Calculations on the CoNiSi₄ (112̄0) surface in R3̄m (no spin) with r2SCAN meta-GGA yield a work function φ of 5.03 eV. With r2SCAN meta-GGA, we obtain for 2H-BaMnO3 in P63/mmc a total magnetic moment per atom of 0.00 μB per atom. With DFT (PBEsol), we obtain for Y₂C in R3̄m a theoretical density of 4.71 g/cm³ and a total density of states (TDOS) at EF of 0.63 per eV per atom. With r²SCAN+rVV10, we obtain for rhombohedral Bi2Se3 in R-3m an enthalpy of formation of -0.44 eV per atom. Experiment gives it a formation enthalpy of -140.2 kJ/mol (298 K). With r2SCAN meta-GGA, we obtain for CaY₃Si₄ in Pmmn a bulk elastic modulus of 81 GPa. Calculations on CsCu₂Al₃O₆ in P2₁/m with r2SCAN meta-GGA yield an enthalpy of formation of -2.37 eV per atom. Calculations on CsBa₅Ti₁₇NbSb₂₄ in Fmm2 with r²SCAN+rVV10 yield an average volume per atom of 24.8 A^3/atom. With r2SCAN meta-GGA, we obtain for BaAg₂SiSe₄ in I4̄2m an average volume per atom of 26.3 A^3/atom. With DFT-LDA, we obtain for ScVFe2 in Fm-3m (compare: elements) a LDA equilibrium volume of 12.19 A^3/atom, an E_form calculated within the LDA of -0.145 eV per atom and a LDA max. site moment of 0.00 Bohr magnetons. Calculations on Li₃Ag₁₄GaBr₁₈ in P31m with HSE06 with spin-orbit coupling yield an offset of the lowest direct bandgap above the fundamental bandgap (HSE06 hybrid functional with spin–orbit interaction) of 0.17 eV and a HSE06 band gap reduction due to spin-orbit coupling of 0.03 eV. With r2SCAN meta-GGA, we obtain for thortveitite-type Ca₂As₂O₇ a rigidity modulus of 39 GPa and an elastic modulus of 102 GPa. With r2SCAN meta-GGA, we obtain for ZrBe₂ in I4₁/amd a bulk elastic modulus of 122 GPa. With r²SCAN+rVV10, we obtain for the In₂GeS₄ (011) surface in Imma a surface energy γ of 0.41 J m-2. Calculations on CsAlAs₂SeS₄ in P1 with r2SCAN meta-GGA yield a total magnetic moment per atom of 0.00 μB per atom. With r2SCAN meta-GGA, we obtain for ordered LiBa₀.₅Sr₀.₅GaN₂ in P2₁ a bulk elastic modulus of 90 GPa. Calculations on Bi2Re3O12 in P-3m1 with r2SCAN meta-GGA yield an enthalpy of formation of -1.52 eV per atom. With HSE06 hybrid DFT, we obtain for SrCu₂O₄ in Pbcm a computed VBM–CBM gap of 2.19 eV. With HSEsol, we obtain for Au₅In₆Se₁₂I in Fmm2 a computed VBM–CBM gap of 1.98 eV. With r2SCAN meta-GGA, we obtain for NaSiB₃ in R3̄m a theoretical density of 2.35 g/cm³, an energy above the convex hull of competing phases of -63 meV atom⁻¹ and a cohesive energy per atom of 5.02 eV per atom. Calculations on NaNd₂FeO₆ in P2₁/c with r²SCAN+U (remark: 4f levels left out) yield a computed VBM–CBM gap of 1.53 eV. Calculations on LiCu₆O₈ in Pc with r2SCAN meta-GGA yield a total magnetic moment per atom of 0.00 μB per atom. Calculations on the Li₂PtSb (221) surface in F4̄3m with r²SCAN+rVV10 yield a surface energy γ of 0.89 J m-2. With HSE06+D3, we obtain for GeAsS₃Cl in P3̄ an average volume per atom of 24.5 A^3/atom. Calculations on Co₃AlB in Pm3̄m with r2SCAN meta-GGA yield an enthalpy of formation of -0.14 eV per atom. Calculations on the AgCd₂GaTe₄ (001) surface in I4̄2m with r²SCAN+rVV10 yield a surface energy γ of 0.45 J m-2. Calculations on NaCdInI₂Br₂ in Pnma with derived from HSE06, and from the study of doping limits (r²SCAN, against HSE06's band edges) yield a Fermi energy range ΔEF between the two doping limits of 0.67 eV. With r2SCAN meta-GGA, we obtain for RbB4CN3 in P63/mmc a total magnetic moment per atom of 0.00 μB per atom. Calculations on K₂AgNbS₄ in Fddd with r²SCAN+rVV10 yield an average volume per atom of 27.4 A^3/atom. Experiment gives it a volume of 27.62 Å³/atom (diffraction). With DFT (PBEsol), we obtain for Ni₈C in C2/m an average volume per atom of 10.1 A^3/atom. With r²SCAN+U, we obtain for BaBi₄Ti₄O₁₅ in Cmc2₁ a bulk elastic modulus of 81 GPa. Calculations on MgFe₂Rh₄Hg₂H in I4/mmm with r2SCAN meta-GGA yield a total magnetic moment per atom of 0.00 μB per atom. Calculations on EuCu₁₆Cd₇Sn₈Te₂₄S₈ in Cm with r²SCAN+rVV10 (remark: the magnetic order is undecided) yield a total magnetic moment per atom of 0.11 μB per atom.